Calculated properties

| crystal | space group | case | theory | remark | result | experiment |
|---|---|---|---|---|---|---|
| lithium metaborate (LiBO2) | Cc, #9 | - | GGA-PBEsol | - | V/N 9.6 Å³/atom | LiBO2 (P21/c): volume 9.26 Å³/atom (diffraction) |
| BNi2Rh4Ti2 | I4/mmm, #139 | - | PBEsol+SOC | - | density of states within about 0.2 eV of the Fermi energy 0.656 states/eV per atom | - |
| AgKTe | P4/nmm, #129 | - | GGA-PBEsol | - | elastic modulus C13 18.77 GPa; elastic modulus C33 38.51 GPa; elastic modulus C44 9.20 GPa; isotropic Poisson ratio (VRH) 0.300; speed of sound (longitudinal, polycrystalline) 2.853 km s⁻¹; polycrystalline transverse sound velocity 1.524 km s⁻¹ | - |
| BLi2S4Sc | I-4, #82 | - | MACE-MPA-0+D3(BJ) (machine-learned potential) | - | V/N 18.3 Å³/atom | - |
| CdMnSe2 | Pmm2, #25 | - | MACE-MPA-0 (machine-learned potential) | not the ground state | V/N 28.2 Å³/atom | - |
| ordered Ba0.5Sr0.5PtGe3 | Amm2, #38 | uniaxially strained by -1.5% along [001], zero transverse strain | PET-MAD-S 1.6 (machine-learned potential) | without LO-TO splitting | highest phonon wavenumber at q = 0 (without LO–TO splitting) 221 cm-1 | - |
| Br3Cl3GeNaSc | P1, #1 | - | GGA-PBEsol | - | hole effective mass (harmonic mean over directions) 1.245 m_e; Hill shear modulus 7.98 GPa; isotropic Young's modulus in the Voigt–Reuss–Hill (VRH) scheme 21.05 GPa; isotropic Poisson ratio (VRH) 0.319; speed of sound (longitudinal, polycrystalline) 3.029 km s⁻¹ | - |
| ordered Ge0.25Si0.75 | R-3, #148 | biaxially strained by +1% in the (0001) plane | MS-B86bl | - | V/N 19.1 Å³/atom | - |